formula & symmetry & case & functional & remark & theoretical bandgap energy [eV] & experimental value \\
\hline
InYN₂ & P4/nmm & - & HSE06@PBE & - & 1.70 & - \\
FeVP₂S₆ & C2 & +2% biaxial strain parallel to (001), zero out-of-plane strain & LDA & doubtful: the gap is so narrow that the bands may be crossed or inverted & 0.05 & - \\
AlB₇N₈ & Imm2 & - & LAK & - & 3.32 & - \\
NaCl-type BiGd & - & under biaxial strain of -1.6% in the (111) plane & LDA & - & 0.00 & - \\
Ga₄As₃Bi & Pmm2 & under biaxial strain of -0.75% in the (001) plane & r²SCAN & - & 0.00 & - \\
B3 AlP & - & uniaxial [110] strain of -1.5% & r²SCAN+D3(BJ) & - & 1.78 & unstrained AlP (F-43m): band gap 2.45 eV (300 K, indirect) \\
Ga₂Mg₄O₇ & P6₃/mmc & under an applied pressure of 16 GPa & PBE0@PBE & - & 5.43 & - \\
RbCs₃Cl₄ & Cmmm & under biaxial strain of +2% in the (001) plane & HSE06@PBE & - & 6.02 & - \\
Cd6S4SeTe & P3m1 & - & HSEsol & - & 0.52 & - \\
CdCl2 & - & sheet & HSE06@PBE & - & 5.29 & - \\
GaInSc₂N₄ & P3m1 & P3m1-type order, 40% pairs of dissimilar atoms & PBE & - & 1.32 & - \\
MnGa2S4 & I-4 & spins alternating (101) planes & HSE06 & - & 3.42 & MnGa2S4 (I-4): band gap 3.47 eV (single crystal, in the basal plane, spectroscopic ellipsometry) \\